{"formula": "MnSn(PO4)2", "sg": "P21/m", "xc": "r2SCAN+U", "computed direct gap Eg^dir [eV]": 2.04}
{"formula": "Cu2SiSe3", "sg": "Cc", "xc": "hybrid DFT (HSE06)", "computed direct gap Eg^dir [eV]": 1.40, "computed band gap in the presence of spin-orbit coupling [eV]": 1.36}
{"formula": "Cu2ZnSiSe4", "sg": "Pmn21", "xc": "hybrid DFT (HSE06)", "computed direct gap Eg^dir [eV]": 1.73, "measured": "smallest direct gap 2.35 eV (wurtz-stannite, 300 K)"}
{"formula": "Ag2ZnIn2S5", "sg": "C2221", "xc": "hybrid DFT (HSE06)", "computed direct gap Eg^dir [eV]": 1.72}
{"formula": "CuGaSnSe4", "sg": "I-4", "xc": "hybrid DFT (HSE06)", "computed direct gap Eg^dir [eV]": 1.42}
{"formula": "Lu2MgS4", "sg": "Fd-3m", "xc": "hybrid DFT (HSE06)", "computed direct gap Eg^dir [eV]": 2.88}
{"formula": "Na3Nb4O12", "sg": "P1", "xc": "hybrid DFT (HSE06)", "computed direct gap Eg^dir [eV]": 1.87}
{"formula": "orthorhombic LaYO3", "xc": "hybrid DFT (HSE06)", "computed direct gap Eg^dir [eV]": 6.33, "computed band gap in the presence of spin-orbit coupling [eV]": 6.31}
{"formula": "Ag2ZnSiTe4", "sg": "I-4", "xc": "hybrid DFT (HSE06)", "computed direct gap Eg^dir [eV]": 1.56, "ρ_calc [g/cc]": 5.65, "E_compound − E_competing phases [meV atom⁻¹]": -17}
{"formula": "RbCu2TaSe4", "sg": "Ama2", "xc": "r2SCAN+rVV10", "computed direct gap Eg^dir [eV]": 1.94}
{"formula": "Zn3Mn9O16", "sg": "P-4m2", "xc": "hybrid DFT (HSE06)", "computed direct gap Eg^dir [eV]": 2.81}
{"formula": "rocksalt MgSe", "sg": "Fm-3m", "xc": "HSEsol", "computed direct gap Eg^dir [eV]": 3.60, "computed band gap in the presence of spin-orbit coupling [eV]": 2.51, "ρ_calc [g/cc]": 4.28, "measured": "density 4.2 g/cm³ (rock salt); MgSe (zinc blende, F-43m): band gap 4.05 eV (300 K)"}
{"formula": "In4SnSe8", "sg": "R3m", "xc": "hybrid DFT (HSE06)", "computed direct gap Eg^dir [eV]": 0.58, "computed band gap in the presence of spin-orbit coupling [eV]": 0.40}
{"formula": "GaAl2P3", "sg": "Imm2", "xc": "hybrid DFT (HSE06)", "computed direct gap Eg^dir [eV]": 2.60}
{"formula": "Li2SrSnTe4", "sg": "I-42m", "xc": "hybrid DFT (HSE06)", "computed direct gap Eg^dir [eV]": 1.19, "computed band gap in the presence of spin-orbit coupling [eV]": 1.18, "ρ_calc [g/cc]": 4.73, "E_compound − E_competing phases [meV atom⁻¹]": 11}
{"formula": "K3YF6", "sg": "P21/c", "xc": "r2SCAN0", "computed direct gap Eg^dir [eV]": 10.08, "ρ_calc [g/cc]": 2.90, "E_compound − E_competing phases [meV atom⁻¹]": 22}
{"formula": "La3YSc4O12", "sg": "Pm", "xc": "hybrid DFT (HSE06)", "computed direct gap Eg^dir [eV]": 5.92, "computed band gap in the presence of spin-orbit coupling [eV]": 5.91}
{"formula": "Cu2CdSiSe4", "sg": "I-42m", "xc": "hybrid DFT (HSE06)", "computed direct gap Eg^dir [eV]": 1.55}
{"formula": "BaYCuSe3", "sg": "Cmcm", "xc": "hybrid DFT (HSE06)", "computed direct gap Eg^dir [eV]": 2.09}
{"formula": "Bi2WO6", "sg": "Aea2", "xc": "hybrid DFT (HSE06)", "computed direct gap Eg^dir [eV]": 3.55, "ρ_calc [g/cc]": 9.11, "E_compound − E_competing phases [meV atom⁻¹]": -37, "measured": "Bi2WO6 (Pca21): density 9.5 g/cm³"}
{"formula": "CaTiF6", "sg": "Fm-3m", "xc": "hybrid DFT (HSE06)", "computed direct gap Eg^dir [eV]": 7.08}
{"formula": "SnWO4", "sg": "Pnna", "xc": "r2SCANh", "computed direct gap Eg^dir [eV]": 2.21, "ρ_calc [g/cc]": 7.40, "E_compound − E_competing phases [meV atom⁻¹]": 7, "measured": "SnWO4 (β, cubic, P213): band gap 2.6 eV"}
{"formula": "Cu2InAlS4", "sg": "I-4", "xc": "hybrid DFT (HSE06)", "computed direct gap Eg^dir [eV]": 2.08}
{"formula": "LaGaSe2", "sg": "Pm", "xc": "hybrid DFT (HSE06)", "computed direct gap Eg^dir [eV]": 1.70, "ρ_calc [g/cc]": 6.15, "E_compound − E_competing phases [meV atom⁻¹]": 33}
{"formula": "CuIn5S8", "sg": "F-43m", "xc": "hybrid DFT (HSE06)", "computed direct gap Eg^dir [eV]": 1.17, "computed band gap in the presence of spin-orbit coupling [eV]": 1.08, "measured": "CuIn5S8 (alloy, Fd-3m): smallest direct gap 1.62 eV (300 K, photoresponse edge of a surface barrier), band gap 1.5 eV (optical gap)"}
{"formula": "Sr2ZnGe2O7", "sg": "P-421m", "xc": "hybrid DFT (HSE06)", "computed direct gap Eg^dir [eV]": 5.01, "measured": "band gap 4.31 eV (powder, 295 K, diffuse reflectance)"}
{"formula": "RbSr2BiO5", "sg": "P21/c", "xc": "hybrid DFT (HSE06)", "computed direct gap Eg^dir [eV]": 3.04}
{"formula": "cubic perovskite RbCaF3", "xc": "hybrid DFT (HSE06)", "computed direct gap Eg^dir [eV]": 8.82, "measured": "band gap 10.9 eV"}
{"formula": "Rb2W2O7", "sg": "P21/c", "xc": "hybrid DFT (HSE06)", "computed direct gap Eg^dir [eV]": 4.50, "computed band gap in the presence of spin-orbit coupling [eV]": 3.90}
{"formula": "Cs2HgTe", "sg": "Fm-3m", "xc": "hybrid DFT (HSE06)", "computed direct gap Eg^dir [eV]": 2.69, "computed band gap in the presence of spin-orbit coupling [eV]": 2.21}
{"formula": "NaBC", "sg": "P63/mmc", "xc": "hybrid DFT (HSE06)", "computed direct gap Eg^dir [eV]": 1.97}
{"formula": "wurtzite-derived CdGeN2", "xc": "hybrid DFT (HSE06)", "computed direct gap Eg^dir [eV]": 2.27, "computed band gap in the presence of spin-orbit coupling [eV]": 2.26}